First-principles data

Within r²SCAN+rVV10, the Sc5Te6 (131) surface in C2/m is found to have an E_surf of 0.52 J/m^2. PrLuO3 in Pnma was studied in HSE06 with spin-orbit coupling where it matters, at 300 K (remark: without spin-orbit coupling), where its n-type DOS effective mass md* at the HSE06 level equals 0.64 mₑ. Within DFT-r2SCAN, CaCu2Ga2 in I4/mmm is found to have a heat of formation of -0.30 eV per atom. brannerite-type ZnV2O6 was studied in r²SCAN+rVV10, where its average volume per atom equals 10.8 A^3/atom. In the lab, ZnV2O6 (C2) shows a volume of 11.07 Å³/atom (diffraction). Hf3Se2 in P63/mmc was studied in DFT-r2SCAN, where its ρ_calc equals 11.41 g/cm³, its signed distance to the hull of all other phases (positive above) equals 0 meV atom⁻¹, its cohesive energy (E_coh) equals 5.97 eV per atom and its density of states at the Fermi energy equals 0.21 per eV per atom. Within DFT-HSE06, CaZn2O3 in Immm is found to have a computed smallest direct band-gap energy Eg,dir of 3.63 eV. Within r²SCAN+rVV10, for its lowest face, Ca2Si5N8 in Cc is found to have a surface formation energy per unit area of 2.03 J/m^2. TlBi2O6 in P-31m was studied in DFT-r2SCAN, where its net magnetization equals 0.00 μB/atom. Within RPBE, the Pt6Si5 (21-3) surface in P21/m is found to have an E_surf of 1.22 J/m^2. Within DFT-r2SCAN, Hf5Al3N in P63/mcm is found to have a crystal elongation from the Wulff construction of 1.01, a flatness of the Wulff polyhedron of 1, a largest {hkl} Wulff area fraction of 39 %, a weighted surface energy γ̄ (Wulff shape) of 1.98 J/m^2, an energy of formation of a 5 nm nanocrystal of -0.472 eV per atom and a sphericity of the Wulff shape of 0.96. TlAsO2 in Cc was studied in vdW-DF-cx, where its average volume per atom equals 18.4 A^3/atom. Within r²SCAN+rVV10, Y3Cu4Ge4 in Immm is found to have an average volume per atom of 17.9 A^3/atom. Within HSE06, as a correction to r²SCAN+rVV10, the (011) surface of Rb2PtTe2 in Immm is found to have an ionisation energy calculated with HSE06 of 3.64 eV and a hybrid-functional (HSE06) electron affinity at the most stable facet of 1.94 eV. Within DFT-r2SCAN, the (110) surface of antiperovskite Nd3InN in Pm-3m is found to have an electron work function of 2.32 eV. CdZn7O8 in P3m1 was studied in DFT-r2SCAN, where its heat of formation equals -1.57 eV per atom. Within DFT-r2SCAN, the Ag8Ga7AlSe8S8 (11-1) surface in P1 is found to have an E_surf of 0.40 J/m^2.